Simulation summary

PET-OMAD-S (machine-learned potential) predicts that a 2D sheet of aluminium nitride (remark: without LO-TO splitting) has a highest-frequency Γ mode without LO–TO splitting of 867 1/cm.
PBE+D3(BJ) predicts that AgCuO in Cmme (at 10 GPa) (remark: doubtful: it relaxed to a cell whose proportions differ from the given one's by over 8%) has an average volume per atom of 12.1 Å3/atom.
r2SCAN gives Nb<sub>2</sub>S<sub>5</sub> in Pmmn, orthorhombic a lowest optical phonon frequency at Γ (imaginary shown as negative) of 19.12 1/cm.
r2SCAN predicts that NbPt<sub>3</sub>S<sub>4</sub>Se<sub>4</sub> in P2/m, monoclinic has an electronic density of states near the Fermi level (within about 0.4 eV) of 0.294 states/eV per atom.
LDA predicts that Fe2CoNi in P4/mmm (+1% uniaxial strain along [001]) has an average volume per atom of 10.6 Å3/atom.
PET-OMat-S (machine-learned potential) predicts that W<sub>7</sub>Nb in P-4m2, tetragonal ([100] axis strained uniaxially by +1.6%) has a ΔE vs. the undeformed cell of 5.733 meV/atom and a uniaxial stress σ (positive in tension) of 6.546 GPa.
PBE predicts that MgCdZn2Se4 in Pm has an electron band mass of 0.11 m₀.
r2SCAN gives Ti2SiSn in Pmmm (remark: doubtful) an average Fermi velocity of 3.718 10⁵ m/s.
LDA predicts that AgLiTaNbO6 in R3 has an electron band mass of 1.13 m₀.
HSE06 predicts that Hf<sub>2</sub>N<sub>2</sub>O in Cc, monoclinic has a calculated energy gap of 3.55 eV.
PET-MAD-S 1.6 (machine-learned potential) gives ordered Hf<sub>0.5</sub>Zr<sub>0.5</sub>N in R3m, rhombohedral an average volume per atom of 15.0 Å3/atom.
MACE-MPA-0 (machine-learned potential) predicts that PtCu<sub>5</sub> in P-3m1, trigonal has a c<sub>44</sub> of 48.44 GPa, a Poisson's ratio (Hill) of 0.331, an aggregate compressional wave velocity V<sub>P</sub> of 4.568 km/s, a transverse sound velocity v<sub>t</sub> of the polycrystalline aggregate of 2.295 km/s and a Debye temperature from elastic constants of 327.0 K.
revPBE+D3(BJ) gives ordered AlSb<sub>0.75</sub>As<sub>0.25</sub> in P-43m, cubic an electron band mass of 0.17 m₀.
PBE gives CsMn2P2 in I4/mmm (-1.5% biaxial strain in the (110) plane) an ε<sub>⊥</sub> (normal to the (110) plane) of 0.473 %.
SevenNet-l3i5 (machine-learned potential) predicts that zinc-blende Si<sub>0.5</sub>Sn<sub>0.5</sub> has an average volume per atom of 27.9 Å3/atom.
PBEsol gives Ti<sub>2</sub>NbMoAl<sub>12</sub> in Pmmm, orthorhombic (ε<sub>biax</sub> = -1.5% in the (100) plane, all other strains zero) a ⟨d<sub>NN</sub>⟩ of 2.664 Å, a shortest Ti–neighbor distance in the first coordination shell of 2.663 Å and a d<sub>max</sub> from Ti to its first coordination shell of 2.823 Å.
PET-MAD-S 1.6 (machine-learned potential) gives GaAl<sub>6</sub>NAs<sub>6</sub> in Cm, monoclinic a Voigt–Reuss–Hill shear modulus of 44.44 GPa, an E<sub>VRH</sub> of 111.5 GPa, a Poisson's ratio (Hill) of 0.255, an aggregate compressional wave velocity V<sub>P</sub> of 5.811 km/s, a transverse sound velocity v<sub>t</sub> of the polycrystalline aggregate of 3.332 km/s and a Debye temperature from elastic constants of 402.0 K.
MACE-MPA-0+D3(BJ) (machine-learned potential) gives magnesium tin nitride in P3m1, trigonal (biaxial ε<sub>∥</sub> = -3%, (0001) plane) (remark: without LO-TO splitting) a highest-frequency Γ mode without LO–TO splitting of 669 1/cm.
LDA predicts that MoSSe in P63mc has a lowest optical phonon frequency at Γ (imaginary shown as negative) of 32.53 1/cm.
PBE+D3(BJ) predicts that Sn3S5Se in P3m1 has a compression modulus of 35 GPa.
PBE gives Mn<sub>2</sub>Fe<sub>3</sub>Ni<sub>5</sub> in P2/m, monoclinic (biaxial ε<sub>∥</sub> = -3%, (001) plane) a d<sub>max</sub> from Ni to its first coordination shell of 2.546 Å and an ε<sub>⊥</sub> (normal to the (001) plane) of 1.820 %.
LDA predicts that PbMnI4 in R-3m has a heat of formation of -0.83 eV per atom.
GFN1-xTB (tight binding) predicts that WMoS<sub>2</sub>Se<sub>2</sub> in Pm, monoclinic (ε<sub>biax</sub> = -4.5% in the (001) plane, all other strains zero) has a m<sub>h</sub>* (harmonic average over directions) of 0.919 m₀, a ΔE vs. the undeformed cell of 49.26 meV/atom and a mean in-plane normal stress in the tension-positive convention of -10.84 GPa.
LDA predicts that ordered Hg<sub>0.5</sub>Zn<sub>0.5</sub>Te in P-4m2, tetragonal (biaxial ε<sub>∥</sub> = -3%, (110) plane) has a calculated energy gap of 0.00 eV.
PBEsol predicts that Ga<sub>2</sub>AlAsSb<sub>2</sub> in P3m1, trigonal (biaxial ε<sub>∥</sub> = +1.5%, (0001) plane) has a lattice parameter a of 4.299 Å, a cell parameter along the c axis of 10.27 Å, a density of 4.901 g/cc, a ⟨d<sub>NN</sub>⟩ of 2.570 Å, a shortest Sb–neighbor distance in the first coordination shell of 2.636 Å and a d<sub>max</sub> from Sb to its first coordination shell of 2.650 Å.
PBEsol predicts that LiCuSi in P-62m, hexagonal has an average volume per atom of 13.7 Å3/atom.
HSE06@PBE gives alpha-germanium(II) telluride in R3m, rhombohedral a calculated smallest valence-to-conduction band gap at the same k-point of 0.750 eV.
LDA gives ordered Sn<sub>0.5</sub>Si<sub>0.5</sub>O<sub>2</sub> in I4<sub>1</sub>md, tetragonal (remark: doubtful: it includes the strain energy of another functional's geometry) a heat of formation of -2.44 eV per atom.
PBE gives Sc<sub>4</sub>YN<sub>5</sub> in I4/mmm, tetragonal (uniaxial ε_[001] = +1%, ε<sub>⊥</sub> = 0) an electronic density of states near the Fermi level (within about 0.2 eV) of 0.023 states/eV per atom, a ΔE vs. the undeformed cell of 1.321 meV/atom and a uniaxial stress σ (positive in tension) of 3.356 GPa.
LDA gives MnNi2Sb in P4/mmm (P4/mmm order with 67% unlike pairs) a density of 9.718 g/cc and a ⟨d<sub>NN</sub>⟩ of 2.609 Å.
PBEsol+D3(BJ) predicts that rock-salt potassium fluoride (ε<sub>biax</sub> = +2.4% in the (001) plane, all other strains zero) (remark: without LO-TO splitting) has a highest-frequency Γ mode without LO–TO splitting of 209 1/cm. When unstrained KF (Fm-3m) is measured, the highest zone-centre phonon is 185.8 cm⁻¹.
PET-OMat-S (machine-learned potential) gives Cu<sub>2</sub>InSn in P4/mmm, tetragonal (remark: doubtful: it relaxed to a cell whose proportions differ from the given one's by over 8%) a lowest optical phonon frequency at Γ (imaginary shown as negative) of -44.12 1/cm.